Simulation summary

| compound | symmetry | case | method | remark | result | measured |
|---|---|---|---|---|---|---|
| Co3Li2F8 | #166 | at 2 GPa | LDA+U | - | largest spin moment on one atom 2.696 μB | - |
| NiAgCu2 | P-3m1 | - | DFT (PBEsol) | doubtful | largest spin moment on one atom 0.189 μB; Drude plasma energy (mean over directions) 6.308 eV; Drude plasma energy (in the basal plane) 6.529 eV; Drude plasma energy (along c) 5.841 eV | - |
| CaFe10Si2 | P4/nmm | - | DFT (PBE) | - | largest spin moment on one atom 2.430 μB | - |
| CuNi2O4 | Fd-3m | - | WC | - | largest spin moment on one atom 0.340 μB | - |
| Mn2K2CsF7 | #139 | - | r2SCAN meta-GGA | - | largest spin moment on one atom 4.600 μB | - |
| wolframite WNiO4 | - | AFM, alternating (001) planes | r2SCAN meta-GGA | - | largest spin moment on one atom 1.657 μB; energy relative to the ferromagnetic start -5.28 meV per Ni atom | WNiO4 (P2/c): ordered moment 2.25 μB (single crystal, for Ni, single-crystal neutron diffraction) |
| Co4CaRbP4 | #123 | - | DFT (PBE) | - | largest spin moment on one atom 0.110 μB | - |
| Cr4OS3Br4 | #25 | - | HSE06 hybrid DFT | - | largest spin moment on one atom 3.126 μB | - |
| CoNaCs2F6 | #166 | +0.5% isotropic strain within the (0001) plane | PBE0 | - | largest spin moment on one atom 3.309 μB | - |
| Co7MgO8 | #156 | [0001] axis strained uniaxially by +0.75% | PBEsol+U | not the ground state | largest spin moment on one atom 2.744 μB | - |
| V2FeCrO8 | #12 | - | PBE+U | - | largest spin moment on one atom 4.300 μB | - |
| VTaO4 | #31 | lattice parameters set to TaNbO4 values | DFT (PBEsol) | doubtful | largest spin moment on one atom 1.354 μB | - |